B2 iron rhodium | r2SCAN | DOS within ~0.4 eV of EF 0.791 states/eV per atom | spin polarization around the Fermi energy -78.82 % | maximum local spin moment 3.440 μ_B [experiment: ordered moment = 3 μB (CsCl structure, for Fe, neutron scattering)]
copper(II) sulfide [P21/c], in the AuS lattice | WC | DOS within ~0.4 eV of EF 0.550 states/eV per atom
Pd2Mn [Pnma] | r2SCAN (remark: not the ground state) | DOS within ~0.4 eV of EF 0.399 states/eV per atom | spin polarization around the Fermi energy -12.43 % | maximum local spin moment 4.105 μ_B [experiment: ordered moment = 4 μB (orthorhombic, powder, for Mn, sample with 32 at% Mn, neutron diffraction)]
Sc3Ca2O6 [C2/m] | HSE06 | DOS within ~0.4 eV of EF 0.217 states/eV per atom
Ti5Co6Nb [Cmmm] | r2SCAN | DOS within ~0.4 eV of EF 0.660 states/eV per atom | spin polarization around the Fermi energy 66.96 % | maximum local spin moment 1.456 μ_B
TaSe5 [Cmcm], at 1.5 GPa | vdW-DF-cx | DOS within ~0.4 eV of EF 0.350 states/eV per atom
Ta2NbSe4 [Pm] | LDA | DOS within ~0.4 eV of EF 0.436 states/eV per atom
ordered Cu2NiSi0.5Ge0.5O5 [Cm], ε_[001] = +0.75%, uniaxial | PBEsol (remark: doubtful: two programs disagree under PBEsol) | DOS within ~0.4 eV of EF 0.327 states/eV per atom
VCrB4 [Pmma], on the lattice of VWB4 | r2SCAN+rVV10 | DOS within ~0.4 eV of EF 0.358 states/eV per atom | spin polarization around the Fermi energy 19.78 % | maximum local spin moment 2.300 μ_B
PtPdFe4B4 [P4/m], FM spin arrangement | PBEsol+SOC | DOS within ~0.4 eV of EF 0.738 states/eV per atom | maximum local spin moment 1.826 μ_B | largest single-atom μ_orb (magnitude) 0.033 μ_B
Cu4Y3Ge4 [Immm], ε_[001] = -1.5%, uniaxial | PBEsol (remark: doubtful: the average over energy may be far from the value at the Fermi level itself, and can even change the other way) | DOS within ~0.4 eV of EF 0.249 states/eV per atom
SnAlV6 [R-3] | MS-PBEl | DOS within ~0.4 eV of EF 1.376 states/eV per atom
Ca3Ag2Sn2P4 [P-3m1] | TM | DOS within ~0.4 eV of EF 0.147 states/eV per atom
Cu2Ir7Sr3 [R-3m], at a pressure of 2.5 GPa | mBEEF (remark: doubtful) | DOS within ~0.4 eV of EF 0.979 states/eV per atom
Cu4AuAg [C2/m], ε_[010] = -1.5%, uniaxial | LDA | DOS within ~0.4 eV of EF 0.273 states/eV per atom
As8Te3 [R-3m], at 0.5 GPa | rev-vdW-DF2 (remark: doubtful: the k-mesh, or the interpolation on it, may be too coarse) | DOS within ~0.4 eV of EF 0.205 states/eV per atom